First-principles data

| formula | symmetry | case | method | result | experiment |
|---|---|---|---|---|---|
| Ni3MgC | Pm-3m | - | r2SCAN | V/N 11 Å3/atom | - |
| CsPd2P2 | I4/mmm | (001) surface | r2SCAN+rVV10 | WF 0.9 eV | - |
| (Na, Sb)-codoped SnS (10^20.1 and 10^19.8 cm⁻³, respectively) grown at 420 °C and an anion share of 1 | - | - | HSE (33% exact exchange) defect energies in mass action | base-10 logarithm of the hole concentration per cm³ 19.80; log₁₀ of the solute saturation concentration in cm⁻³ 19.90; supersaturation of the dopant 0.126 eV | - |
| ZrS2Cl2 | C2/m | - | HSE06+D3 | calculated energy gap 2.3 eV | - |
| BeMgNH | P3m1 | - | r2SCAN | magnetic moment per atom 0.0 μ_B/atom | - |
| Rh/Rh(100) at 520 K and 0.05 ML/s | - | - | VASP (PBE) | on-terrace diffusion activation energy E_a 0.800 eV; step-descent barrier 1.03 eV; log₁₀ of the island density N in cm⁻² 12.43; uncovered seed fraction at 1 ML 31.3 %; fraction of atoms intermixed into the seed by exchange 0.0 % | - |
| calcium ferrate(IV) | Imma | - | r2SCAN | mass density 4.53 g/cm^3; signed distance to the hull of all other phases (positive above) 7 meV atom⁻¹; cohesive energy (E_coh) 5.32 eV/atom; density of states at the Fermi level 0.18 per eV per atom | - |
| trimagnesium diarsenide | R32 | - | r2SCAN | ΔE_f -0.7 eV/atom | Mg3As2 (phase not stated): formation enthalpy -371.5 kJ/mol, or -0.7701 eV/atom (298 K) |
| CsRhPb4 | P4/nbm | - | PBE | V/N 36 Å3/atom | - |
| ZrPtAu | Cmcm | - | r2SCAN+rVV10 | signed distance to the hull of all other phases (positive above) -51 meV atom⁻¹; density of states at the Fermi level 0.32 per eV per atom | - |
| Ir3P2 | P-4m2 | (110)-oriented surface | r2SCAN | surface energy σ 1.7 J/m^2 | - |
| RhSnTe2 | R-3m | (0001) surface | learned potential, on a structure that it relaxed and DFT didn't | C adsorption energy from a machine-learned potential (structure relaxed with the same potential) 3.68 eV; E_ads(CH3) from MLIP relaxation 0.85 eV; ΔE_C* − ΔE_CH3* (ML potential, structure optimized with the same potential) 2.83 eV | - |
| cubic perovskite barium titanium oxide | - | - | r2SCAN | ΔE_f -3.4 eV/atom | BaTiO3 (P4mm): formation enthalpy -1660 kJ/mol (298 K, Barin's thermochemical tables) |
| RuBa2 | Fm-3m | - | PBE | ΔE_f 0.4 eV/atom | - |
| silver sulfobromide | R-3c | - | r2SCAN | mass density 6.39 g/cm^3; signed distance to the hull of all other phases (positive above) 36 meV atom⁻¹; cohesive energy (E_coh) 2.79 eV/atom | - |
| Cr2USi2 | I4/mmm | - | PBE | maximum atomic magnetic moment μ_max 1.84 μ_B; magnetic polarization J 0.34 T; unsigned degree of spin polarisation at E_F 49 %; energy advantage of parallel spin alignment over the best alternative arrangement -34 meV per magnetic atom | - |
| CdBa2B6O12 | R-3 | - | r2SCAN+rVV10 | mass density 4.28 g/cm^3; signed distance to the hull of all other phases (positive above) 9 meV atom⁻¹; cohesive energy (E_coh) 6.44 eV/atom | - |
| Pb2Ag2LuLa | P3m1 | - | r2SCAN | ΔE_f -0.5 eV/atom | - |
| aluminium oxybromide | Pca21 | - | r2SCAN+rVV10 | V/N 20 Å3/atom | - |
| Ce3Ru2B2N3 | I4/mmm | - | r2SCAN+rVV10 | ΔE_f -1.2 eV/atom | - |
| SiO2 zeolite TON at 310 K and 1 bar | - | 20% Xe in Kr, emptied to 0.02 bar | VASP (rev-vdW-DF2) | uptake difference q_ads − q_des 0.346 mmol/g | - |
| 1,1,1-trifluoro-N-methylsilanamine at 200 °C | - | - | B3LYP-D3(BJ) saddle energies with OrbMol vibrations in transition-state theory and a hole-coating simulation | log₁₀(exposure to coat the hole/(Pa·s)) 7.91; decimal logarithm of the fractional coverage on the more slowly coated surface -1.78 | - |
| HgRu2Ba2As2 | Amm2 | - | r2SCAN+rVV10 | V/N 26 Å3/atom | - |
| L12 Rh3Ti | - | - | r2SCAN | mass density 10.62 g/cm^3; cohesive energy (E_coh) 5.92 eV/atom; density of states at the Fermi level 0.83 per eV per atom | density 10.51 g/cm³ |